| Crystal | Symmetry | Case | Functional | Remark | Result | measured |
|---|---|---|---|---|---|---|
| TiNb4C2N3 | R-3m, No. 166 | at 5 GPa | r2SCAN | doubtful | DOS within ~0.2 eV of E_F 0.372 states/eV per atom | - |
| calcium gallium aluminum arsenide (CaGaAl2As) | P3m1, No. 156 | -2% uniaxial strain along [0001] | revTPSS | - | DOS within ~0.2 eV of E_F 0.226 states/eV per atom | - |
| Hf-V compound HfV | P-6m2, No. 187 | on the lattice of TiV | PBE | - | DOS within ~0.2 eV of E_F 1.455 states/eV per atom; mean magnitude of the group velocity on the Fermi surface 2.739 10⁵ m/s | - |
| PdTeSe | P3m1, No. 156 | +2% biaxial strain in the (11-20) plane, other dimensions held | r2SCAN | - | DOS within ~0.2 eV of E_F 0.466 states/eV per atom | - |
| iron cobalt nickel boride (FeCoNi2B2) | Fmm2, No. 42 | +1.2% uniaxial strain along [010] | RPBE | - | DOS within ~0.2 eV of E_F 0.851 states/eV per atom; spin polarisation in the vicinity of the Fermi level -37.30 %; largest atomic spin magnetic moment 2.058 μB | - |
| Re2N3F3 | C2, No. 5 | -0.75% uniaxial strain along [001] | PBEsol | doubtful | DOS within ~0.2 eV of E_F 0.123 states/eV per atom | - |
| hafnium ruthenium nitride (Hf3RuN4) | R-3m, No. 166 | on the lattice of Hf3NbN4 | vdW-DF-cx | - | DOS within ~0.2 eV of E_F 0.214 states/eV per atom | - |
| B2 WMo | Pm-3m, No. 221 | - | LDA | - | DOS within ~0.2 eV of E_F 0.536 states/eV per atom; mean magnitude of the group velocity on the Fermi surface 6.268 10⁵ m/s | - |
| lanthanum chromium germanide (LaCrGe3) | P6_3/mmc, No. 194 | -2% biaxial strain in the (0001) plane | PW91 | - | DOS within ~0.2 eV of E_F 0.354 states/eV per atom; spin polarisation in the vicinity of the Fermi level -48.54 %; largest atomic spin magnetic moment 1.711 μB | unstrained LaCrGe3 (hexagonal BaNiO3-type, P63/mmc): ordered moment 1.25 μB (for Cr) |
| tantalum niobium nitride (TaNbN2) | P3m1, No. 156 | - | PBEsol | - | DOS within ~0.2 eV of E_F 0.255 states/eV per atom; mean magnitude of the group velocity on the Fermi surface 3.272 10⁵ m/s | - |
| Na-Mg-Nd-Hg compound NaMgNdHg | F-43m, No. 216 | +2% uniaxial strain along [001] | PBEsol | not the ground state | DOS within ~0.2 eV of E_F 2.362 states/eV per atom; mean magnitude of the group velocity on the Fermi surface 1.216 10⁵ m/s; spin polarisation in the vicinity of the Fermi level 58.61 %; largest atomic spin magnetic moment 3.289 μB; E_strain 0.452 meV per atom; applied uniaxial stress (σ > 0 for tension) 0.283 GPa | - |
| Y2PBrCl2 | Pmmm | - | PBE | - | DOS within ~0.2 eV of E_F 0.252 states/eV per atom | - |